PET-OMat-S (machine-learned potential) predicts that the (11-20) surface of ordered LiCl0.75Br0.25 (R-3m) (film thickness 9.3 Å) has a surface energy of 0.3 J/m². GGA-PBE gives a (0001) film of Ag (ca. 14 Å thick, outermost silver exchanged for copper) a density of states within about 0.2 eV of the Fermi level of 0.321 states/eV per atom. PBEsol+D3 gives the (10-10) surface of CuAl2 (P-3m1) (film thickness 14.7 Å) (remark: doubtful) a density of states within about 0.2 eV of the Fermi level of 0.371 states/eV per atom. GGA-PBE predicts that a neutral nitrogen vacancy (next to 6 Ta) in ordered Ta0.5Nb0.5N (P-6m2) (32-atom supercell) has a density of states within about 0.4 eV of the Fermi level of 0.203 states/eV per atom. GGA-PBEsol predicts that Co3S4 (I41/amd) has a lattice constant a of 6.469 Å and a lattice constant c of 9.148 Å. r²SCAN+rVV10 predicts that a sheet of PbSeO3 (P21/m) (2 layers) has a mean electron effective mass of 1.39 electron masses. GGA-PBEsol gives corundum-type Ti2O3 (R-3c) (remark: doubtful) a density of states within about 0.4 eV of the Fermi level of 0.466 states/eV per atom. PBE+D3(BJ) gives the (10-10) surface of wurtzite GaAs (P63mc) (10.4 Å film) an ionization potential of 4.7 eV. Experiment gives GaAs (phase not stated) an ionisation energy of 5.47 eV (photothreshold). r²SCAN+D3(BJ) predicts that Br substituting for S in ZrSSe (C2/m) (1 in 12) has a substitution energy of 0.1 eV. r2SCAN meta-GGA gives zinc at the indium position in InZr2C MAX phase (substituted fraction x = 1/8) a density of states within about 0.4 eV of the Fermi level of 0.348 states/eV per atom. HSE06 hybrid DFT predicts that a neutral Cd vacancy (4-fold site) in Cd2PI (P3m1) (36-atom cell) has a largest spin moment on one atom of 0.432 μB. rVV10 predicts that a sheet of ReWS3Te (P21/m) (number of layers: 2) has a density of states within about 0.2 eV of the Fermi level of 0.452 states/eV per atom. PBE+D3(BJ) predicts that a sheet of GaAlZnP2I2 (remark: doubtful) has an electron affinity of 3.6 eV. HSE06@PBE predicts that the (001) surface of monoclinic ZrO2 (film thickness 10.6 Å) has an electron affinity of 2.5 eV. As measured, ZrO2 (phase not stated) has an electron affinity of 2.4 eV. GGA-PBE gives the (001) surface of SnZnO3 (C2/m) (film thickness 18.0 Å) an ionization potential of 7.6 eV. DFT-LDA gives Mo3S4Se2 (Cm) a calculated band gap of 0.7 eV. GGA-PBEsol predicts that W3MoB8 (P3m1) (remark: doubtful: the average over energy may be far from the value at the Fermi level itself, and can even change the other way) has a density of states within about 0.4 eV of the Fermi level of 0.273 states/eV per atom. GGA-PBE gives nitrogen at the oxygen position (site 2 of 6) in VTa3O10 (Amm2) (with 10% nitrogen) a calculated widest gap near the Fermi level of 0.748 eV and a calculated gap between filled and empty levels of 0.748 eV. DFT-LDA predicts that ScInN2 (Pmmn) has a static dielectric constant of 40. GGA-PBEsol predicts that monoclinic InGaO3 (C2/m) has a formation energy of -1.8 eV per atom. rigid-ion Morse (force field) predicts that the (110) surface of LiCuO (I4/mmm) (18.1 Å film) has a surface energy of 0.3 J/m². GGA-PBE gives the (100) surface of TaLaSr2As4 (C2/m) (film thickness 7.1 Å) a mean distance to the nearest neighbour of 2.801 Å, a distance between the film's outermost nuclei of 6.117 Å and a shortest distance between two atoms of 2.658 Å. GGA-PBEsol predicts that the (001) surface of PdPtGeSi (P21/m) (film thickness 6.1 Å) has a mean distance to the nearest neighbour of 2.418 Å, a distance between the film's outermost nuclei of 5.066 Å and a shortest distance between two atoms of 2.368 Å. GGA-PBEsol gives yttrium at the hafnium position in Hf2CSn MAX phase (with 25% yttrium) a lattice constant a of 3.359 Å, a lattice constant c of 14.69 Å, a mean distance from the doped site to its 3 nearest neighbours of 2.429 Å and a change in volume per atom of 5.915 %. GGA-PBEsol gives bismuth at the tin position in Sn2Co (I4/mcm) (substituted fraction x = 1/16) a density of states within about 0.4 eV of the Fermi level of 0.558 states/eV per atom. HSE06@PBE gives a neutral oxygen vacancy (site 2 of 6) in ordered Ga1.5Al0.5O3 (Cm) (30-atom supercell) a calculated widest gap near the Fermi level of 3.993 eV and a calculated gap between filled and empty levels of 3.993 eV. Experiment gives Ga1.5Al0.5O3 (alloy, monoclinic beta, C2/m) a band gap of 5.15 eV (film, XPS energy loss onset). GGA-PBEsol gives ordered Ta0.25Nb0.75N (P-6m2) an elastic constant C33 of 666.8 GPa and an elastic constant C44 of 217.8 GPa. GGA-PBE gives ordered Ge0.5Si0.5O2 (C2221) a volume of 15 Å³ per atom. GGA-PBEsol gives α-PdBi2 a shortest distance between two atoms of 2.829 Å. optB88-vdW predicts that the (010) surface of TlSbSn2O6 (Amm2) (film thickness 8.6 Å) has an ionization potential of 5.4 eV. PBE0@PBE predicts that the (11-20) surface of SrMg2N2 (P-3m1) (3.6 Å film) has a calculated smallest direct gap of 2.116 eV. PET-OMat-S+D3(BJ) (machine-learned potential) predicts that AlN (F-43m) has a volume of 10 Å³ per atom. Measurements on AlN (P63mc) find a volume of 10.43 Å³/atom (diffraction).